LDA run on MoNiAl2 in #225, +3% biaxial strain in the (001) plane finished: D(E) averaged from about 0.2 eV below to about 0.2 eV above E_F = 0.908 states/eV per atom, average band velocity magnitude at E_F = 3.453 10⁵ m/s, average in-plane stress (tensile positive) = 6.454 GPa
r²SCAN+D3(BJ) run on TiSiC2 in #160 finished: static dielectric constant = 18.5
GGA-PBEsol run on La3P2S in #71 finished: D(E) averaged from about 0.2 eV below to about 0.2 eV above E_F = 0.291 states/eV per atom, G_VRH = 47.28 GPa, Young's modulus (Voigt–Reuss–Hill average) = 119.1 GPa, Hill-averaged Poisson ratio = 0.259, polycrystalline longitudinal elastic wave velocity v_l = 5.171 km s⁻¹, aggregate shear-wave velocity V_S = 2.948 km s⁻¹
HSE run on Cs2OsO2Br4 in #12 finished: formation energy from the elements = -1.24 eV/atom
r²SCAN+D3(BJ) run on ordered LuHf0.5Zr0.5NO2 in #5 finished: average electron effective mass = 0.60 m_e
r²SCAN run on MgTa2Se6 in #44 finished: lowest zone-center optical phonon frequency (negative if imaginary) = -49.38 cm^-1
GGA-PBEsol run on TiNbZn in Imm2 (remark: without LO-TO splitting) finished: maximum zone-center phonon frequency (no LO-TO splitting) = 248 cm^-1
TPSS run on Sn2GeSi5 in P3m1, +1.6% biaxial strain in the (0001) plane finished: computed E_gap = 0.00 eV
GGA-PBEsol run on NbMoCu in P4/nmm (remark: without LO-TO splitting) finished: maximum zone-center phonon frequency (no LO-TO splitting) = 253 cm^-1
r²SCAN run on Y2AgGe in #38, on the lattice of Y2AgSi finished: mean distance to the closest neighbouring atom = 2.893 angstrom, ⟨d⟩ from the Ge site to its 9 NNs = 2.999 angstrom
CHGNet 0.3.0 (machine-learned potential) run on FeTaF6 in #225, -1% uniaxial strain along [001] finished: lowest zone-center optical phonon frequency (negative if imaginary) = -60.15 cm^-1
r²SCAN run on epsilon-Fe2N-type divanadium carbide finished: volumetric mass density = 5.836 g/cm^3, mean distance to the closest neighbouring atom = 2.010 angstrom, unit cell dimension a = 4.993 angstrom, lattice constant c = 4.502 angstrom, ⟨d⟩ from the V site to its 3 NNs = 2.015 angstrom [lab value: V2C (hexagonal, P63/mmc): density = 5.75 g/cm³ (theoretical)]
PET-OMAD-S (machine-learned potential) run on Au4AgIn in #12, -0.8% uniaxial strain along [001] (remark: without LO-TO splitting) finished: maximum zone-center phonon frequency (no LO-TO splitting) = 159 cm^-1
PET-MAD-S 1.6+D3(BJ) (machine-learned potential) run on AgCuAl2Se4 in I-4 finished: mean atomic volume = 22.7 A^3/atom
r²SCAN run on xenotime-type lutetium phosphate finished: unit cell dimension a = 6.798 angstrom, lattice constant c = 5.964 angstrom, volumetric mass density = 6.506 g/cm^3, mean distance to the closest neighbouring atom = 1.658 angstrom, mean interatomic distance between lutetium and its 8 nearest neighbouring atoms = 2.306 angstrom [lab value: a = 6.792, c = 5.954 Å (zircon), density = 6.53 g/cm³]
HSE run on IrMnTe4 in P2/m finished: D(E) averaged from about 0.2 eV below to about 0.2 eV above E_F = 0.360 states/eV per atom, spin polarization ratio near the Fermi energy = 5.22 %, maximum site-projected spin moment = 4.039 μB
GGA-PBEsol run on Rb3WO3F3 in #146, +1.5% shear strain between [1-100] and [11-20] finished: energy relative to the unstrained structure = 0.168 meV per atom, shearing stress = 0.190 GPa
GGA-PBEsol run on Rb2K2BeAsP in #160, -3% uniaxial strain along [11-20] finished: lowest zone-center optical phonon frequency (negative if imaginary) = 39.44 cm^-1
rev-vdW-DF2 run on germanium tetrabromide in #121 finished: lowest zone-center optical phonon frequency (negative if imaginary) = 38.36 cm^-1
PBEsol on HSE06 bands + SOC run on 2H-tungsten diselenide in #194, +1.8% shear strain between [11-20] and [0001] finished: p-type carrier mobility at 300 K (orientational average) = 434.4 cm²/(V s) [lab value: WSe2 (P63/mmc): hole mobility = 80 cm²/(V s) (1e+16 carriers per cm³, 295 K, Hall mobility, Hall coefficient and conductivity)]
r²SCAN run on Cs2TiBr5I in #107, +1% biaxial strain in the (110) plane, other dimensions held finished: mean distance to the closest neighbouring atom = 2.859 angstrom, minimum distance from Cs to its nearest neighbors = 3.907 angstrom, maximum distance from Cs to its first-shell neighbors = 3.930 angstrom
r²SCAN+rVV10+SOC run on Rb2YBiS4 in #10, at 4 GPa finished: mean atomic volume = 25.8 A^3/atom
LDA run on Sn4PbGeS2Te4 in #8 (remark: doubtful: the gap is so narrow that the bands may be inverted) finished: directional harmonic mean hole mass ⟨1/m_h*⟩⁻¹ = 0.102 m_e
M06 run on ordered Sr0.25Ca0.75S in #65 finished: computed E_gap = 4.35 eV
HSE run on MgZn2O3 in P3m1, +3% biaxial strain in the (0001) plane finished: computed E_gap = 2.89 eV [lab value: MgZn2O3 (alloy, P63mc): band gap = 3.99 eV (film, optical transmission)]
LDA run on In3GaAlAs5 in R3m (remark: doubtful: it includes the strain energy of another functional's geometry) finished: formation energy from the elements = -0.27 eV/atom
r²SCAN run on ordered Mg0.5Cd0.5PbP2 in #82 finished: mean atomic volume = 26.8 A^3/atom
HSE run on tetragonal silver gallium sulfide, +3% biaxial strain in the (110) plane (remark: doubtful: two programs disagree under PBEsol) finished: computed E_gap = 2.12 eV [lab value: unstrained AgGaS2 (I-42d): band gap = 2.56 eV]
PET-OMat-S (machine-learned potential) run on CsAgMgTe2 in #119, -1.5% uniaxial strain along [100] finished: energy relative to the unstrained structure = 1.031 meV per atom, axial stress under uniaxial loading (tensile positive) = -0.623 GPa
r²SCAN+D3(BJ)-ATM run on Ca2Y2AgAuTe6 in Amm2 finished: mean atomic volume = 29.1 A^3/atom
AM05 run on Mn2FeIn in #216 (remark: not the ground state) finished: magnetic moment = 1.77 μ_B/atom
r²SCAN run on Sc2B2O4SeS in Cm, on the lattice of Y2B2O4SeS (remark: without LO-TO splitting) finished: maximum zone-center phonon frequency (no LO-TO splitting) = 1466 cm^-1